Computed values

TiIr5 (space group No. 65)
functional: HSE03
remark: without LO-TO splitting
highest phonon wavenumber at q = 0 (without LO–TO splitting): 267 cm-1

Sr2MnO3 (space group No. 71), +0.5% uniaxial strain along [010]
functional: LDA
near-Fermi-level density of states (DOS, window half-width ≈ 0.2 eV): 0.196 states/eV per atom
spin polarisation near the Fermi level: -29.59 %
maximum site-projected spin moment: 3.112 Bohr magnetons

B2AsSb (space group No. 160), +2.4% biaxial strain in the (0001) plane
functional: r²SCAN
strain energy per atom: 16.33 meV/atom
average in-plane stress (σxx + σyy)/2 (tensile > 0): 6.553 GPa

RbBrF2 (space group R-3m)
functional: HSE06
calculated minimum direct band gap: 4.698 eV
mh* (harmonic average over directions): 2.906 mₑ
elastic stiffness coefficient c11: 19.58 GPa
elastic stiffness coefficient c12: 9.79 GPa
elastic stiffness coefficient c13: 12.13 GPa
elastic stiffness coefficient c33: 24.34 GPa

HfTiSi (space group P-62m)
functional: r2SCAN+SOC
formation enthalpy: -0.80 eV per atom

HfFe5 (space group No. 10)
functional: r²SCAN
magnetic moment per atom: 1.85 Bohr magnetons per atom

Au2CrO2 (space group P-3m1), +0.5% biaxial strain in the (0001) plane
functional: HISS
calculated band gap: 0.00 eV

B1 CsF, +0.8% uniaxial strain along [001]
functional: LDA
volume per atom: 24.4 Å³/atom
observed: unstrained CsF (Fm-3m): volume 27.11 Å³/atom (diffraction)

MgZn4SSe4 (space group No. 119), -2% uniaxial strain along [001]
functional: optB88-vdW
calculated minimum direct band gap: 1.444 eV

ReSSe (space group No. 12)
functional: LDA
remark: doubtful: it includes the strain energy of another functional's geometry
formation enthalpy: -0.23 eV per atom

FeAl (space group No. 221)
functional: PBEsol+DMFT
largest persistent d-electron local moment in the paramagnet: 0.592 Bohr magnetons
largest instantaneous d-shell moment m_inst: 1.730 Bohr magnetons
quasiparticle mass enhancement factor m*/mb: 1.721

BaAl2Se2Te2 (space group No. 66), +2% uniaxial strain along [100], other dimensions held
functional: MVS
calculated band gap: 2.90 eV